According to MACE-MPA-0 (machine-learned potential), MgGeAs2 in I-42d has a volume of 25.6 Å³ per atom.
At the GGA-PBEsol level, Y6NiI10 in P-1 ([001] axis strained uniaxially by +1.5%) shows a volume of 35.8 Å³ per atom. When unstrained Y6NiI10 (P-1) is measured, the volume is 36.06 Å³/atom (293 K, diffraction).
At the PBE+U level, KCoGaF6 in Imma shows a volume of 15.6 Å³ per atom.
According to PET-OMat-S (machine-learned potential), Ag4SbAs in P4mm ([100] axis strained uniaxially by +1.5%) has a volume of 20.5 Å³ per atom.
At the PET-OMAD-S (machine-learned potential) level, ZrGeSi2O8 in C2/m (+1.6% (001) biaxial strain) shows a volume of 9.6 Å³ per atom.
According to SCAN, sodium hexafluoroscandate in Fm-3m has a volume of 14.1 Å³ per atom. As measured, Na3ScF6 (P21/c) has a volume of 13.20 Å³/atom (diffraction).
At the GGA-PBEsol level, W2Nb2Si3Ge in Pmm2 shows a volume of 15.3 Å³ per atom.
According to MACE-MPA-0 (machine-learned potential), CaLa2TiO6 in P21/c (+0.75% uniaxial strain along [010]) has a volume of 13.8 Å³ per atom.
At the DFT-LDA level, InGa2Sb2As in P3m1 (6 GPa) shows a volume of 25.4 Å³ per atom.
At the DFT-LDA level, InFeO3 in R-3c shows a volume of 9.8 Å³ per atom. Measurements on InFeO3 (P63/mmc) find a volume of 11.67 Å³/atom (296 K, diffraction).
At the DFT-LDA level, TaNb2N3 in P-6m2 shows a volume of 10.5 Å³ per atom.
According to PBE+D3(BJ), ZnGeN2 in P-6m2 has a volume of 12.9 Å³ per atom. As measured, ZnGeN2 (Pna21) has a volume of 11.40 Å³/atom (diffraction).
According to GGA-PBEsol, Cd2NF in R-3m ([0001] axis strained uniaxially by +0.5%) has a volume of 14.1 Å³ per atom.
According to MACE-MPA-0 (machine-learned potential), RuTiCN in P6_3mc has a volume of 9.8 Å³ per atom.
According to DFT-LDA, LiSi2N3 in Cmc2_1 has a volume of 9.5 Å³ per atom.
At the GGA-PBEsol level, Sc2AlP3 in P-6m2 (10 GPa) shows a volume of 16.4 Å³ per atom.